Calculated properties

cubic nickel monoxide in Fm-3m, #225, +0.75% biaxial strain parallel to (001)
functional: LDA (VWN)
remark: not the ground state
density of states within about 0.2 eV of the Fermi level: 0.963 states/eV per atom
mean Fermi velocity: 4.084 10⁵ m/s
largest spin moment on one atom: 0.000 μB
measured: unstrained NiO (Fm-3m): ordered moment = 1.81 μB (single crystal, for Ni, form factor extrapolated to Q = 0, neutron diffraction)

rhombohedral BiSSbTe₂ in R3m, #160
functional: PET-MAD-S 1.6+D3(BJ) (machine-learned potential)
shear modulus (Hill average): 17.88 GPa
Young's modulus (Hill average): 44.44 GPa
elastic constant C11: 75.41 GPa
elastic constant C12: 21.06 GPa
elastic constant C13: 17.84 GPa
elastic constant C33: 27.34 GPa

hexagonal HoPb₄Si₂V₆ in P6/mmm, #191
functional: GGA-PBE
volume: 18.0 Å³/atom

LuNi4P2 in P42/mnm, +1.5% biaxial strain in the (100) plane
functional: GGA-PBEsol
lattice constant c: 3.598 Å
density: 9.044 g/cm³
mean distance to the nearest neighbour: 2.331 Å
shortest distance from Lu to its first shell of neighbours: 2.744 Å
longest distance from Lu to its first shell of neighbours: 3.135 Å
strain normal to the (100) plane: -1.548 %
measured: unstrained LuNi4P2 (P42/mnm): a = 7.047, c = 3.583 Å (powder X-ray diffraction)

CaF2-type nickel disilicide
functional: GGA-PBEsol
elastic constant C44: 75.62 GPa
Poisson's ratio (Hill average): 0.351
longitudinal speed of sound in a polycrystal: 6.839 km/s
transverse speed of sound in a polycrystal: 3.272 km/s
elastic Debye temperature: 465.3 K

orthorhombic ordered Mg₀.₄Zn₀.₆O in Imm2, #44
functional: MACE-MPA-0+D3(BJ) (machine-learned potential)
lowest optical phonon at the zone centre (negative if imaginary): 80.62 cm⁻¹

1T-tungsten(IV) selenide in P-3m1, #164
functional: LDA
remark: doubtful: it includes the strain energy of another functional's geometry
energy relative to the trigonal prismatic (2H) structure: 257.6 meV/atom

ZnGeN2 in P3m1
functional: GGA-PBEsol
remark: doubtful: it includes the strain energy of another functional's geometry
energy relative to the R3m structure: 11.96 meV/atom

rhombohedral Al₂B₆Co in R-3m, #166
functional: GGA-PBE
remark: not the ground state
volume: 8.3 Å³/atom

SnSi3 in C2
functional: MACE-MPA-0 (machine-learned potential)
formation energy: 0.24 eV/atom

α-Ga4GeO8 in C2/m
functional: SevenNet-l3i5+D3(BJ) (machine-learned potential)
volume: 11.1 Å³/atom
measured: volume = 10.84 Å³/atom (diffraction)

trigonal As₂GaSc in P3m1, #156
functional: rSCAN
mean electron effective mass: 0.80 m_e

half-Heusler HfNiSi, -2.25% biaxial strain parallel to (001)
functional: GGA-PBE
remark: doubtful
mean electronic relative permittivity: 19.66
long-wavelength refractive index (mean over directions): 4.434

trigonal CdMg₂Sb₂ in P-3m1, #164
functional: MACE-MPA-0 (machine-learned potential)
elastic constant C11: 51.55 GPa
elastic constant C12: 38.45 GPa
elastic constant C13: 26.40 GPa
elastic constant C33: 59.25 GPa
elastic constant C44: 4.20 GPa

rhombohedral AlCTiW in R3m, #160
functional: PW91
lowest optical phonon at the zone centre (negative if imaginary): 149.1 cm⁻¹

tetragonal lithium chloride in I4/mmm, #139
functional: LDA
lowest optical phonon at the zone centre (negative if imaginary): 103.4 cm⁻¹

rhombohedral ordered ZnSn₀.₅Ge₀.₅O₃ in R3, #146
functional: GGA-PBE
elastic constant C33: 262.6 GPa
elastic constant C44: 73.95 GPa
Poisson's ratio (Hill average): 0.301
longitudinal speed of sound in a polycrystal: 6.705 km/s
transverse speed of sound in a polycrystal: 3.576 km/s
elastic Debye temperature: 538.0 K

L10 FeNi in P4/mmm, #123, +2% biaxial strain parallel to (001)
functional: LDA
net magnetic moment: 1.59 μB/atom
measured: unstrained Fe0.5Ni0.5 (alloy, Fm-3m): saturation moment per atom = 1.56 μB (single crystal, 300 K, disordered, volume magnetization)

cubic Ga₄Mn in Im-3m, #229, biaxially strained by +3.6% in the (001) plane, cell otherwise fixed
functional: GGA-PBE
mean distance to the nearest neighbour: 2.488 Å
shortest distance from Ga to its first shell of neighbours: 2.488 Å
longest distance from Ga to its first shell of neighbours: 2.488 Å

BrINbO, atomically thin sheet
functional: GGA-PBE
remark: doubtful
mean distance to the nearest neighbour: 2.282 Å
shortest distance from O to its first shell of neighbours: 1.816 Å
longest distance from O to its first shell of neighbours: 2.118 Å

cubic AuMn in Pm-3m, #221
functional: GGA-PBE
remark: not the ground state
density of states within about 0.2 eV of the Fermi level: 0.570 states/eV per atom
mean Fermi velocity: 6.623 10⁵ m/s
spin polarisation near the Fermi level: -45.72 %
largest spin moment on one atom: 3.935 μB
measured: AuMn (distorted CsCl type, P4/mmm): ordered moment = 3.5 μB (for Mn)

orthorhombic ordered Ga₀.₅Al₀.₅As₀.₅Sb₀.₅ in Pmm2, #25, uniaxial [100] strain of -1.5%
functional: PET-OMat-S+D3(BJ) (machine-learned potential)
volume: 25.6 Å³/atom

orthorhombic AsO₆Pb₂Ta in Amm2, #38, uniaxial [001] strain of +1%
functional: GGA-PBEsol
energy relative to the unstrained cell: 0.133 meV/atom
uniaxial stress, positive in tension: 0.599 GPa

Hf2TiVO8 in P2/m, +4.5% shear strain between [001] and [010]
functional: WC
calculated band gap: 0.00 eV